{"formula": "chalcopyrite CuBS2", "case": "aluminum incorporated on the boron sublattice, sublattice concentration 1/10", "xc": "HSE06", "calculated widest gap near the Fermi level [eV]": 2.840, "calculated gap between filled and empty levels [eV]": 2.840, "lab value": "CuBS2 (I-42d): optical gap = 3.61 eV (at an unstated temperature, by diffuse reflectance, on a powder)"}
{"formula": "V3FeGaSe8", "sg": "R3m, rhombohedral", "case": "neutral iron-on-vanadium antisite, cell size N_atoms = 26", "xc": "r2SCAN", "remark": "doubtful: the cells may differ in a second way, such as a distortion that only some of them made, so their differences needn't come from the stated change", "density of states within about 0.4 eV of the Fermi level [states/eV per atom]": 0.403, "spin polarisation near the Fermi level [%]": 48.17, "net spin moment of the cell [μB]": 17, "largest spin moment on one atom [μB]": 3.200}
{"formula": "BaMgPt2In", "sg": "I-4m2, tetragonal", "case": "nickel incorporated on the platinum sublattice, doped with 25% nickel", "xc": "SCAN", "density of states within about 0.4 eV of the Fermi level [states/eV per atom]": 0.507}
{"formula": "V2CS", "sg": "R-3m, rhombohedral", "case": "neutral missing vanadium atom, cell size N_atoms = 28", "xc": "rMS-RPBEl", "density of states within about 0.4 eV of the Fermi level [states/eV per atom]": 0.571}